We ran SevenNet-l3i5 (machine-learned potential) on BaSrHgP₂ [Cmc2₁, No. 36] and found that its isotropic shear modulus μ (Hill approximation) is 19.31 GPa, its Young's modulus (Voigt–Reuss–Hill average) is 49.66 GPa, its Hill-averaged Poisson ratio is 0.286, its speed of sound (longitudinal, polycrystalline) is 3.400 km s⁻¹, its speed of sound (shear waves, polycrystal) is 1.862 km s⁻¹ and its Debye temperature Θ_D from the average sound velocity is 201.0 K.
We ran PET-MAD-S 1.6 (machine-learned potential) on Mg₂CdAuZn₄ [Pm, No. 6] and found that its isotropic shear modulus μ (Hill approximation) is 15.78 GPa, its Young's modulus (Voigt–Reuss–Hill average) is 44.20 GPa, its Hill-averaged Poisson ratio is 0.401, its speed of sound (longitudinal, polycrystalline) is 3.643 km s⁻¹, its speed of sound (shear waves, polycrystal) is 1.481 km s⁻¹ and its Debye temperature Θ_D from the average sound velocity is 190.9 K.
We ran MACE-MPA-0 (machine-learned potential) on YSc2InN [P4/mmm] and found that its isotropic shear modulus μ (Hill approximation) is 67.74 GPa, its Young's modulus (Voigt–Reuss–Hill average) is 161.7 GPa, its second-order elastic constant C11 is 155.6 GPa, its second-order elastic constant C12 is 70.36 GPa, its second-order elastic constant C13 is 41.91 GPa and its second-order elastic constant C33 is 171.8 GPa.
We ran MACE-MPA-0 (machine-learned potential) on OsPt₄Ni₃ [I4/mmm, No. 139] and found that its isotropic shear modulus μ (Hill approximation) is 97.70 GPa, its Young's modulus (Voigt–Reuss–Hill average) is 259.1 GPa, its second-order elastic constant C11 is 352.2 GPa, its second-order elastic constant C12 is 207.6 GPa, its second-order elastic constant C13 is 201.8 GPa and its second-order elastic constant C33 is 311.2 GPa.
We ran MACE-MPA-0 (machine-learned potential) on Zn7Se5Te2 [R3m] and found that its isotropic shear modulus μ (Hill approximation) is 22.67 GPa, its Young's modulus (Voigt–Reuss–Hill average) is 59.22 GPa, its second-order elastic constant C11 is 87.11 GPa, its second-order elastic constant C12 is 35.39 GPa, its second-order elastic constant C13 is 29.10 GPa and its second-order elastic constant C33 is 96.58 GPa.
We ran MACE-MPA-0 (machine-learned potential) on Mg₂La₂Sb₂O [I4/mmm, No. 139] and found that its isotropic shear modulus μ (Hill approximation) is 29.76 GPa, its Young's modulus (Voigt–Reuss–Hill average) is 76.61 GPa, its second-order elastic constant C11 is 92.35 GPa, its second-order elastic constant C12 is 55.95 GPa, its second-order elastic constant C13 is 31.28 GPa and its second-order elastic constant C33 is 118.3 GPa.
We ran PET-OMAD-S (machine-learned potential) on Lu₃CP [Cmcm, No. 63] (cell parameters taken from Sc₃CP) and found that its isotropic shear modulus μ (Hill approximation) is 50.77 GPa, its Young's modulus (Voigt–Reuss–Hill average) is 135.2 GPa, its Hill-averaged Poisson ratio is 0.332, its speed of sound (longitudinal, polycrystalline) is 4.147 km s⁻¹, its speed of sound (shear waves, polycrystal) is 2.081 km s⁻¹ and its Debye temperature Θ_D from the average sound velocity is 275.3 K.
When NbIr2Co [Ama2] is calculated with PET-OMat-S (machine-learned potential), the isotropic shear modulus μ (Hill approximation) is 139.5 GPa, the Young's modulus (Voigt–Reuss–Hill average) is 358.1 GPa, the total energy with respect to the Cmcm structure is 12.91 meV per atom, the Hill-averaged Poisson ratio is 0.284, the speed of sound (longitudinal, polycrystalline) is 5.449 km s⁻¹ and the speed of sound (shear waves, polycrystal) is 2.994 km s⁻¹.
In the lab, Nb2O5 (P2/m) shows a shear modulus of 58.5 GPa (polycrystal, 295 K, sonic resonance) and a Poisson's ratio of 0.32 (polycrystal, 295 K, sonic resonance). In the lab, Nb2O5 (phase not stated) shows a Young's modulus of 150 GPa (ceramic, 293 K, hot pressed, approximate value). When R-Nb2O5 [C2/m] is calculated with HSE06+D3(BJ), the isotropic shear modulus μ (Hill approximation) is 57.45 GPa, the Young's modulus (Voigt–Reuss–Hill average) is 155.0 GPa, the Hill-averaged Poisson ratio is 0.349, the speed of sound (longitudinal, polycrystalline) is 7.325 km s⁻¹, the speed of sound (shear waves, polycrystal) is 3.529 km s⁻¹ and the Debye temperature Θ_D from the average sound velocity is 494.0 K.
When KVSe₂ [P6₃/mmc, No. 194] (cell parameters taken from KNbSe₂) is calculated with r2SCAN meta-GGA, the isotropic shear modulus μ (Hill approximation) is 33.58 GPa, the Young's modulus (Voigt–Reuss–Hill average) is 80.52 GPa, the second-order elastic constant C11 is 90.48 GPa, the second-order elastic constant C12 is 27.79 GPa and the second-order elastic constant C13 is 13.58 GPa.
When CoPd4Ga5 [P4/mmm] is calculated with MACE-MPA-0 (machine-learned potential), the isotropic shear modulus μ (Hill approximation) is 25.92 GPa, the Young's modulus (Voigt–Reuss–Hill average) is 72.90 GPa, the second-order elastic constant C11 is 153.0 GPa, the second-order elastic constant C12 is 106.0 GPa, the second-order elastic constant C13 is 126.2 GPa and the second-order elastic constant C33 is 151.6 GPa.
When Lu₂Si₂Se₇ [C2/m, No. 12] is calculated with SevenNet-0 (machine-learned potential), the isotropic shear modulus μ (Hill approximation) is 18.84 GPa, the Young's modulus (Voigt–Reuss–Hill average) is 49.48 GPa, the Hill-averaged Poisson ratio is 0.313, the speed of sound (longitudinal, polycrystalline) is 3.701 km s⁻¹, the speed of sound (shear waves, polycrystal) is 1.931 km s⁻¹ and the Debye temperature Θ_D from the average sound velocity is 210.2 K.
When GaAlO3 [R3m] is calculated with DFT (PBEsol), the isotropic shear modulus μ (Hill approximation) is 102.2 GPa, the Young's modulus (Voigt–Reuss–Hill average) is 264.6 GPa, the second-order elastic constant C11 is 362.1 GPa, the second-order elastic constant C12 is 207.3 GPa and the second-order elastic constant C13 is 107.7 GPa.
When PbIn2O4 [Fd-3m] (on the lattice of CaIn2O4) is calculated with DFT (PBEsol), the isotropic shear modulus μ (Hill approximation) is 20.02 GPa, the Young's modulus (Voigt–Reuss–Hill average) is 57.80 GPa, the second-order elastic constant C11 is 192.5 GPa, the second-order elastic constant C12 is 158.7 GPa and the second-order elastic constant C44 is 22.39 GPa.
We ran PET-OMat-S (machine-learned potential) on Pd₃Ir [P6₃/mmc, No. 194] and found that its isotropic shear modulus μ (Hill approximation) is 58.78 GPa, its Young's modulus (Voigt–Reuss–Hill average) is 160.8 GPa, its second-order elastic constant C11 is 306.4 GPa, its second-order elastic constant C12 is 162.2 GPa, its second-order elastic constant C13 is 139.9 GPa and its second-order elastic constant C33 is 324.9 GPa.
When Sc2Ag [I4/mmm] is calculated with MACE-MPA-0 (machine-learned potential), the isotropic shear modulus μ (Hill approximation) is 26.62 GPa, the Young's modulus (Voigt–Reuss–Hill average) is 68.67 GPa, the second-order elastic constant C11 is 82.34 GPa, the second-order elastic constant C12 is 32.48 GPa, the second-order elastic constant C13 is 47.65 GPa and the second-order elastic constant C33 is 69.86 GPa.
We ran PET-MAD-S 1.6 (machine-learned potential) on ScZrRuIn [P4mm, No. 99] and found that its isotropic shear modulus μ (Hill approximation) is 37.71 GPa, its Young's modulus (Voigt–Reuss–Hill average) is 97.79 GPa, its second-order elastic constant C11 is 189.2 GPa, its second-order elastic constant C12 is 34.89 GPa, its second-order elastic constant C13 is 66.44 GPa and its second-order elastic constant C33 is 73.76 GPa.
When Ru2Ir3Co [Amm2] is calculated with SevenNet-0 (machine-learned potential), the isotropic shear modulus μ (Hill approximation) is 59.47 GPa, the Young's modulus (Voigt–Reuss–Hill average) is 167.4 GPa, the Hill-averaged Poisson ratio is 0.408, the speed of sound (longitudinal, polycrystalline) is 4.778 km s⁻¹, the speed of sound (shear waves, polycrystal) is 1.886 km s⁻¹ and the Debye temperature Θ_D from the average sound velocity is 264.8 K.
When MnZn₁₂ [Im3̄, No. 204] is calculated with SevenNet-l3i5 (machine-learned potential), the isotropic shear modulus μ (Hill approximation) is 8.70 GPa, the Young's modulus (Voigt–Reuss–Hill average) is 25.04 GPa, the second-order elastic constant C11 is 72.50 GPa, the second-order elastic constant C12 is 65.71 GPa, the second-order elastic constant C44 is 16.02 GPa and the Hill-averaged Poisson ratio is 0.439.
When CoNi₄Cu₂ [C2/m, No. 12] is calculated with EAM (force field), the isotropic shear modulus μ (Hill approximation) is 77.00 GPa, the Young's modulus (Voigt–Reuss–Hill average) is 199.6 GPa, the Hill-averaged Poisson ratio is 0.296, the speed of sound (longitudinal, polycrystalline) is 5.457 km s⁻¹, the speed of sound (shear waves, polycrystal) is 2.937 km s⁻¹ and the Debye temperature Θ_D from the average sound velocity is 436.5 K.
We ran EAM (force field) on Co₅Ag₃ [Pmm2, No. 25] and found that its isotropic shear modulus μ (Hill approximation) is 43.57 GPa, its Young's modulus (Voigt–Reuss–Hill average) is 119.4 GPa, its Hill-averaged Poisson ratio is 0.370, its speed of sound (longitudinal, polycrystalline) is 4.731 km s⁻¹, its speed of sound (shear waves, polycrystal) is 2.148 km s⁻¹ and its Debye temperature Θ_D from the average sound velocity is 302.1 K.
We ran SevenNet-0 (machine-learned potential) on La₂In₂Ge₂O [I4/mmm, No. 139] (cell parameters taken from La₂Y₂Ge₂O) and found that its isotropic shear modulus μ (Hill approximation) is 23.30 GPa, its Young's modulus (Voigt–Reuss–Hill average) is 60.46 GPa, its second-order elastic constant C11 is 112.9 GPa, its second-order elastic constant C12 is 26.82 GPa, its second-order elastic constant C13 is 27.91 GPa and its second-order elastic constant C33 is 68.10 GPa.
When Cu3PTe4 [I-42m] is calculated with PET-MAD-S 1.6 (machine-learned potential), the isotropic shear modulus μ (Hill approximation) is 22.57 GPa, the Young's modulus (Voigt–Reuss–Hill average) is 59.79 GPa, the second-order elastic constant C11 is 76.09 GPa, the second-order elastic constant C12 is 49.15 GPa, the second-order elastic constant C13 is 47.11 GPa and the second-order elastic constant C33 is 73.24 GPa.
When Ge6H16O4P2 [P-1] is calculated with SevenNet-l3i5+D3(BJ) (machine-learned potential), the isotropic shear modulus μ (Hill approximation) is 9.16 GPa, the Young's modulus (Voigt–Reuss–Hill average) is 23.65 GPa and the Hill-averaged Poisson ratio is 0.291.
We ran SevenNet-0 (machine-learned potential) on Mg₂HgZnTe₄ [P3m1, No. 156] and found that its isotropic shear modulus μ (Hill approximation) is 11.21 GPa, its Young's modulus (Voigt–Reuss–Hill average) is 30.46 GPa, its second-order elastic constant C11 is 50.50 GPa, its second-order elastic constant C12 is 29.79 GPa, its second-order elastic constant C13 is 26.04 GPa and its second-order elastic constant C33 is 57.63 GPa.
We ran r2SCAN meta-GGA on Y₂Pt₂O₅ [P4₂/m, No. 84] and found that its isotropic shear modulus μ (Hill approximation) is 50.96 GPa, its Young's modulus (Voigt–Reuss–Hill average) is 138.4 GPa, its second-order elastic constant C11 is 229.1 GPa, its second-order elastic constant C12 is 109.0 GPa and its second-order elastic constant C13 is 119.4 GPa.
We ran DFT (PBEsol) on CuAlTiSe₄ [I4̄, No. 82] and found that its isotropic shear modulus μ (Hill approximation) is 15.49 GPa, its Young's modulus (Voigt–Reuss–Hill average) is 40.57 GPa, its second-order elastic constant C11 is 48.05 GPa, its second-order elastic constant C12 is 22.27 GPa and its second-order elastic constant C13 is 31.81 GPa.
When Zr₆RuGa₂ [P6̄2m, No. 189] is calculated with SevenNet-l3i5 (machine-learned potential), the isotropic shear modulus μ (Hill approximation) is 21.18 GPa, the Young's modulus (Voigt–Reuss–Hill average) is 59.38 GPa, the second-order elastic constant C11 is 155.7 GPa, the second-order elastic constant C12 is 108.0 GPa, the second-order elastic constant C13 is 87.81 GPa and the second-order elastic constant C33 is 94.64 GPa.
We ran PET-OMat-S (machine-learned potential) on Li₃VO₄ [I4/mmm, No. 139] and found that its isotropic shear modulus μ (Hill approximation) is 76.98 GPa, its Young's modulus (Voigt–Reuss–Hill average) is 180.1 GPa, its second-order elastic constant C11 is 275.8 GPa, its second-order elastic constant C12 is 90.84 GPa, its second-order elastic constant C13 is 53.55 GPa and its second-order elastic constant C33 is 70.37 GPa.
We ran MACE-MPA-0 (machine-learned potential) on Au₈Li [I4/mmm, No. 139] (cell parameters taken from Pt₈Li) and found that its isotropic shear modulus μ (Hill approximation) is 52.21 GPa, its Young's modulus (Voigt–Reuss–Hill average) is 147.4 GPa, its second-order elastic constant C11 is 374.7 GPa, its second-order elastic constant C12 is 208.9 GPa, its second-order elastic constant C13 is 260.2 GPa and its second-order elastic constant C33 is 309.2 GPa.
When Nb₄Ge₄BiSb₃ [I4mm, No. 107] is calculated with PET-OMat-S (machine-learned potential), the isotropic shear modulus μ (Hill approximation) is 66.19 GPa, the Young's modulus (Voigt–Reuss–Hill average) is 166.9 GPa, the second-order elastic constant C11 is 227.9 GPa, the second-order elastic constant C12 is 36.01 GPa, the second-order elastic constant C13 is 76.12 GPa and the second-order elastic constant C33 is 216.3 GPa.
When Ba₂PtCoSb₂ [P6̄m2, No. 187] is calculated with MACE-MPA-0 (machine-learned potential), the isotropic shear modulus μ (Hill approximation) is 20.61 GPa, the Young's modulus (Voigt–Reuss–Hill average) is 54.13 GPa, the second-order elastic constant C11 is 92.74 GPa, the second-order elastic constant C12 is 61.63 GPa, the second-order elastic constant C13 is 19.58 GPa and the second-order elastic constant C33 is 68.46 GPa.